{"formula": "ordered In0.5Al0.5N", "sg": "No. 156", "case": "+3% uniaxial strain along [0001]", "xc": "PET-OMat-S (machine-learned potential)", "E(ε) − E(0) [meV atom⁻¹]": 9.373, "stress along the uniaxial loading direction (positive for tension) [GPa]": 7.683}
{"formula": "ScZnTlC2", "sg": "No. 115", "xc": "MACE-MPA-0 (machine-learned potential)", "V/N [Å³ per atom]": 16.4}
{"formula": "ZnAl2GeN4", "sg": "No. 6", "case": "on the lattice of ZnAl2SnN4", "xc": "HSE06@PBE", "calculated energy band gap [eV]": 2.45}
{"formula": "hexagonal close-packed vanadium metal", "xc": "revTPSS", "V/N [Å³ per atom]": 13.4, "measured": "V (Im-3m): volume 13.83 Å³/atom (298 K, diffraction)"}
{"formula": "MoZrN2", "sg": "No. 58", "case": "on the lattice of MoRuN2", "xc": "PBE", "avg. NN distance rNN [Å]": 2.152, "⟨d⟩ from the Zr site to its 6 NNs [Å]": 2.170}
{"formula": "Lu2RuFeSi2", "sg": "No. 115", "xc": "PET-OMat-S (machine-learned potential)", "remark": "without LO-TO splitting", "ω_max(Γ) [cm⁻¹]": 387}
{"formula": "ZnHfP2", "sg": "No. 160", "case": "at 1 GPa", "xc": "PBE", "lowest zone-center optical phonon frequency (negative if imaginary) [cm⁻¹]": 44.57}
{"formula": "tetragonal perovskite barium titanium oxide", "xc": "PBEsol", "calculated minimum direct energy gap [eV]": 2.234, "measured": "smallest direct gap 3.05 eV (298 K, optical absorption)"}
{"formula": "Ba2ZrTiO6", "sg": "P4mm", "case": "-3% biaxial strain in the (110) plane", "xc": "rigid-ion Morse (force field)", "remark": "doubtful", "V/N [Å³ per atom]": 13.3}
{"formula": "Pd3AgCu2Sn2", "sg": "No. 6", "xc": "MACE-MPA-0 (machine-learned potential)", "V/N [Å³ per atom]": 16.3}
{"formula": "Hg2SSe", "sg": "P3m1", "xc": "r²SCAN", "ρ_calc [g/cm3]": 7.619, "avg. NN distance rNN [Å]": 2.603, "cell parameter a [Å]": 4.286, "c lattice constant [Å]": 28.07, "⟨d⟩ from the Hg site to its 4 NNs [Å]": 2.628}
{"formula": "As4N3F3", "sg": "No. 12", "xc": "PBEsol", "remark": "doubtful", "E_form [eV atom⁻¹]": -0.37}